DFT results

According to r2SCAN, a sheet of AlCl3 (+2% biaxial strain in its plane) has a calculated VBM–CBM gap of 6.35 eV. At the GFN1-xTB (tight binding) level, HfSi3C4 (space group P3m1, #156) shows a calculated VBM–CBM gap of 1.15 eV. According to MS2, zinc-blende gallium arsenide has a calculated VBM–CBM gap of 0.85 eV. As measured, GaAs (F-43m) has a band gap of 1.42 eV (300 K, bulk). At the PBE level, V2N (divanadium nitride) (space group R-3m, #166) (keeping the Mo2N lattice) shows a calculated VBM–CBM gap of 0.00 eV. According to GW (G₀W₀@PBE), Li4CaSe2I2 (space group P4/mmm) (on the lattice of Li4SrSe2I2) has a calculated VBM–CBM gap of 4.62 eV. According to PBE0@PBE, 2H-silicon carbide (space group P6_3mc, #186) (uniaxially strained by -1.5% along [11-20]) has a calculated VBM–CBM gap of 3.68 eV. When unstrained SiC (2H, P63mc) is measured, the band gap is 3.2 eV. According to PBEsol, W3MoO12 (space group P4, #75) ((001) biaxial strain, ε∥ = +2%, ε⊥ = 0) has a calculated VBM–CBM gap of 0.15 eV. According to HSE06, PbMgSeTe (space group R3m) has a calculated VBM–CBM gap of 0.90 eV. According to HSE06@PBE, W4SeTe7 (space group P3m1, #156) ((0001) biaxial strain, ε∥ = +2%, ε⊥ = 0) has a calculated VBM–CBM gap of 0.83 eV. At the WC level, HfTiVN3 (space group P3m1, #156) ((10-10) biaxial strain, ε∥ = +1.6%, ε⊥ = 0) shows a calculated VBM–CBM gap of 0.00 eV. According to GW (G₀W₀@PBE), Ba2HfZrO6 (space group Fm-3m) has a calculated VBM–CBM gap of 4.80 eV. At the optB88-vdW level, an isolated sheet of ZrSnS2Se2 (uniaxial Δa/a0 = -1%, with a the shortest lattice vector) shows a calculated VBM–CBM gap of 0.00 eV. At the HSE06@PBE level, Sr2ZnN2 (space group I4/mmm) (+1% biaxial strain in the (001) plane) shows a calculated VBM–CBM gap of 1.78 eV. At the HSE06@PBE level, GeSiO4 (space group F-43m, #216) shows a calculated VBM–CBM gap of 6.20 eV. According to WC, BaLaFe2O6 (space group Fm-3m) (-2% uniaxial strain along [111]) has a calculated VBM–CBM gap of 0.00 eV. At the PBE0 level, LaScAl2O6 (space group P-3m1, #164) (-0.5% (10-10) biaxial strain) shows a calculated VBM–CBM gap of 5.85 eV. At the PBEsol level, FeTe (iron(II) telluride) (space group P6_3/mmc, #194) (keeping the MnTe lattice) shows a calculated VBM–CBM gap of 0.00 eV. According to PBE0, BaAg2SnSe4 (space group I222, #23) (uniaxially strained by +3% along [001]) has a calculated VBM–CBM gap of 1.43 eV. As measured, unstrained BaAg2SnSe4 (I222) has a band gap of 1.42 eV (298 K, diffuse reflectance). According to LDA, Ba2MnHgS4 (space group P4/mmm) (no spin) has a calculated VBM–CBM gap of 0.00 eV. At the r2SCAN level, CoNiSi2As2 (space group R3m) shows a calculated VBM–CBM gap of 0.00 eV. According to PBE, PbTi2SiO6 (space group P4/mmm, #123) has a calculated VBM–CBM gap of 1.74 eV. At the WC level, KCdF3 (potassium cadmium fluoride) (space group Pm-3m, #221) (keeping the KZnF3 lattice) shows a calculated VBM–CBM gap of 2.78 eV. At the PBEsol0 level, KNbO3 (potassium niobate) (space group Amm2, #38) (initial space group Amm2) shows a calculated VBM–CBM gap of 4.18 eV. According to r2SCAN, ZrAl2 (zirconium dialuminide) (space group Fd-3m, #227) has a calculated VBM–CBM gap of 0.00 eV. In the lab, ZrAl2 (P63/mmc) shows a band gap of 0 eV (a metal, no gap). At the revTPSS level, AuGa (space group P3m1, #156) shows a calculated VBM–CBM gap of 0.00 eV. When AuGa (B31) is measured, the band gap is 0 eV (a metal, no gap). According to HSEsol, CdMnSSe (space group Cm, #8) has a calculated VBM–CBM gap of 2.27 eV. At the HSE06@PBE level, an isolated sheet of WMoS4 shows a calculated VBM–CBM gap of 2.29 eV. At the HSE06 level, Ge2BiGaTe5 (space group P3m1, #156) (-3% (0001) biaxial strain) shows a calculated VBM–CBM gap of 0.00 eV. At the LDA level, Sc3Al2N5 (space group C2/m, #12) ((100) biaxial strain, ε∥ = -4.5%, ε⊥ = 0) (remark: doubtful: the gap is so narrow that the bands may be crossed or inverted) shows a calculated VBM–CBM gap of 0.03 eV. According to rev-vdW-DF2, ZrSnPtSe6 (space group R3, #146) (+1.6% (0001) biaxial strain) has a calculated VBM–CBM gap of 0.15 eV. According to PBEsol, Sr2ZrVO6 (space group P4/mmm, #123) (+4.5% (001) biaxial strain) has a calculated VBM–CBM gap of 0.00 eV. According to PBEsol, Sc2GaAlO6 (space group Cm) has a calculated VBM–CBM gap of 3.90 eV.